First-principles data

[HSE] GaAl2As2Sb (space group P3m1), (11-20) facet, 6.2 Å film: ionization energy = 5.51 eV
[DFT-LDA] Ga2AlP2As (space group P3m1): E_form = -0.42 eV per atom
[DFT-LDA] Ni3Ga2Sb2 (space group C2/m), (110) surface, 3.6 Å film (remark: doubtful: it includes the strain energy of another functional's geometry): specific surface energy = 1.03 J m-2
[GGA-PBEsol] ScBSe3 (space group I-4m2), (100) facet, 7.2 Å film: specific surface energy = 0.39 J m-2
[MS2] HgTl2C2 (space group P-3m1): mean density of states in a window of roughly ±0.4 eV centred on E_F = 0.506 states/eV per atom
[DFT-LDA] IrSbS (space group Pmn21), (010) surface, 9.8 Å film: WF = 4.57 eV
[DFT-LDA] GaSe (space group P-6m2), sheet, 4 layers: ionization energy = 5.40 eV [experimental value: GaSe (P-6m2): ionisation energy = 5.4 eV (ultraviolet photoemission in ultrahigh vacuum)]
[GGA-PBEsol] Sc2SeTe2 (space group P-6m2), (11-20) facet, 6.5 Å film: WF = 4.17 eV
[r²SCAN] ordered In0.6Ga0.4P0.6As0.4 (space group R3m), (11-20) facet, 8.2 Å film (remark: doubtful: it includes the strain energy of another functional's geometry): specific surface energy = 0.64 J m-2
[PBE+D4] SiPBr (space group Ima2), S substituting for Br, 1 in 10: calculated largest gap near E_F = 0.707 eV, calculated energy gap between occupied and unoccupied states = 0.129 eV
[GGA-PBEsol] Te8Se (space group C2), (100) facet, 7.4 Å film: calculated band gap = 0.76 eV
[MACE-MPA-0 (machine-learned potential)] ordered Zr0.25Hf0.75O2 (space group C222): E_form = -3.67 eV per atom
[r²SCAN] ordered Ge0.625Si0.375 (space group P3m1): calculated largest gap near E_F = 0.627 eV, calculated energy gap between occupied and unoccupied states = 0.627 eV
[GGA-PBE] MnP-type IrSi, (001) facet, 12.6 Å film: WF = 4.80 eV [experimental value: IrSi (Pnma): work function = 5.08 eV (photoemission in UHV)]
[EAM (force field)] Ni3FePd5Co3 (space group P31m): incompressibility = 159 GPa
[r²SCAN] CdO (space group F-43m), (110) surface, 14.2 Å film: ionization energy = 5.86 eV
[r²SCAN+rVV10] ZrSe3 (space group P21/m), sheet, 2 layers (remark: doubtful: the gap is so narrow that the bands may be crossed or inverted): calculated direct band gap = 0.548 eV
[PBE+D3(BJ)] ordered KCl0.8Br0.2 (space group R-3m), strontium dopant on a potassium site (site 2 of 3), 20% Sr (remark: doubtful): total spin moment m_s of the cell = 0.018 μB, largest local magnetic moment (spin contribution) = 0.013 μB
[GGA-PBEsol] GeSi2 (space group P3m1): lattice constant a = 3.902 Å, unit-cell edge length c = 19.11 Å
[r²SCAN] ordered Si0.5Ge0.125Sn0.375 (space group Cm), neutral vacant silicon site (site 2 of 3), 32-atom cell: mean density of states in a window of roughly ±0.4 eV centred on E_F = 0.176 states/eV per atom
[r²SCAN] ordered Zr0.25Ti0.75O2 (space group C222), neutral vacant oxygen site (site 1 of 3), 36-atom cell: largest local magnetic moment (spin contribution) = 0.218 μB
[WC] CuAl3 (space group Pm-3m): mean density of states in a window of roughly ±0.2 eV centred on E_F = 0.349 states/eV per atom, Fermi velocity averaged over the Fermi surface = 12.79 10⁵ m/s
[GGA-PBEsol] NbPO5 (space group P4/nmm), (100) facet, 16.1 Å film: ionization energy = 7.66 eV
[GGA-PBEsol] Ta2O5, (010) thin film, about 13 Å thick, with Se for the outermost O: mean density of states in a window of roughly ±0.2 eV centred on E_F = 0.408 states/eV per atom
[GGA-PBE] B4N2PAs (space group P3m1), (11-20) facet, 5.9 Å film (remark: doubtful: the cells may differ in a second way, such as a distortion that only some of them made, so their differences needn't come from the stated change): ionization energy = 5.26 eV
[PET-OMAD-S (machine-learned potential)] W2MoSi6 (space group C222), (001) facet, 13.3 Å film: specific surface energy = 1.89 J m-2
[GGA-PBEsol] CaZnF4 (space group I41/a), neutral Ca vacancy, 24-atom cell: total spin moment m_s of the cell = 2 μB, largest local magnetic moment (spin contribution) = 0.206 μB
[GGA-PBEsol] Sr2N (space group R-3m): E_form = -0.63 eV per atom
[SevenNet-0 (machine-learned potential)] WP (space group P-6m2), neutral vacant phosphorus site, 36-atom cell, P-rich: E_f = 2.06 eV
[PET-OMat-S (machine-learned potential)] MnSeO3 (space group Pnma) (remark: not the ground state): average volume per atom = 12.9 Å³ per atom [experimental value: volume = 12.33 Å³/atom (diffraction)]
[GGA-PBEsol] L10 PdAu (space group P4/mmm), In substituting for Pd, 1 in 16: lattice constant a = 2.826 Å, unit-cell edge length c = 3.968 Å, average of the 12 shortest interatomic distances from the doping site = 2.833 Å, volumetric strain based on volume per atom = 0.806 %
[GGA-PBE] Hg2ZnS2Se (space group P3m1) (remark: doubtful): E_form = -0.31 eV per atom